Simulation summary

Be5Sb2Te4(100) in No. 62 by r2SCAN+rVV10 => surface energy per unit area 0.58 J/m²
Ru3YO9 in No. 36 by r2SCAN+rVV10 => interlayer sliding barrier 1.44 meV/Å²
nickelous sulfate (NiSO4) in No. 63 by r²SCAN => maximum local magnetic moment 1.68 Bohr magnetons, J_s 0.00 T, FM stabilisation energy against the most favourable competing order -16 meV per magnetic atom; vs experiment: ordered moment = 2.1 μB (orthorhombic, for Ni, 4.2 K)
La2Cu2Te3Se in P21 by r2SCAN+rVV10 => volume per atom 26.3 A^3/atom
MgK2SiS4 in No. 70 by HSE => calculated band gap E_g 4.46 eV
MgCuLiSiS4 in No. 82 by r²SCAN => total magnetic moment per atom 0.00 Bohr magnetons per atom
LuLaB2O6 in No. 14 by r2SCAN+U, at the excited state's structure => energy gap from the Ce³⁺ 5d level up to the bottom of the conduction band 0.97 eV
Hf3UC4 in No. 166 by r²SCAN => shear modulus G 152 GPa, Young's modulus (Y) 373 GPa
Sn3In8Zn4MoP15O in No. 6 by r²SCAN (remark: the magnetic order is undecided) => total magnetic moment per atom 0.04 Bohr magnetons per atom
CdMg2Te3(101) in No. 9 by r²SCAN => surface energy per unit area 0.35 J/m²
ScRhB2 in Pnma, (101) surface by r²SCAN => surface energy per unit area 2.24 J/m²
InNi3As in No. 57 by r²SCAN => volume per atom 13.7 A^3/atom
lead zirconate titanate 50/50 (Pb2ZrTiO6) in No. 99, neutral O monovacancy (VO) by r²SCAN => change in net magnetic moment per vacancy 0.00 Bohr magnetons
AlLa2Ca2Si3 in No. 44 by GGA-PBEsol => ΔH_f -0.60 eV atom⁻¹
W3TeS5 in No. 12 by r2SCAN+rVV10 => total magnetic moment per atom 0.00 Bohr magnetons per atom
AlNi7P(001) in No. 47, no spin by DFT-LDA => work function 5.45 eV
N3H12RbSn4Cl12(01-1) in No. 1 by r²SCAN (remark: perhaps lowered by a distortion) => surface energy per unit area 0.12 J/m²
monoclinic palladium diselenide by r2SCAN+rVV10 => ΔH_f -0.33 eV atom⁻¹
molybdenum(III) sulfide (Mo2S3) in No. 11 by r²SCAN => volume per atom 16.7 A^3/atom; vs experiment: volume = 16.48 Å³/atom (diffraction)
Gd2Mo2O7 in Fd-3m by r²SCAN => ΔH_f -2.85 eV atom⁻¹
In2La4Se7(001) in No. 11 by r2SCAN+rVV10 => ionization potential (IP) 6.02 eV
Hg2ZnSe3 in Cc by r2SCAN+rVV10 => total magnetic moment per atom 0.00 Bohr magnetons per atom
alpha-elemental cerium(111) in No. 225 by r²SCAN => work function 3.28 eV; vs experiment: Ce (fcc, Fm-3m): work function = 2.9 eV
Sn5Cu2Pt3Hf3Sc2(001) in No. 5 by r²SCAN (remark: may be polar) => surface energy per unit area 1.80 J/m²